compound & symmetry & functional & elastic modulus C33 [GPa] & elastic modulus C44 [GPa] & elastic modulus C66 [GPa] & measured \\
\hline
AlB2-type ScB2 & No. 191 & B3LYP & 398 & 178 & 224 & - \\
åkermanite (Ca2MgSi2O7) & - & rev-vdW-DF2 & 156 & 27.3 & 59.6 & C33 151 GPa (295 K, piezoelectric resonance), C44 30 GPa (295 K, piezoelectric resonance), C66 54 GPa (295 K, piezoelectric resonance) \\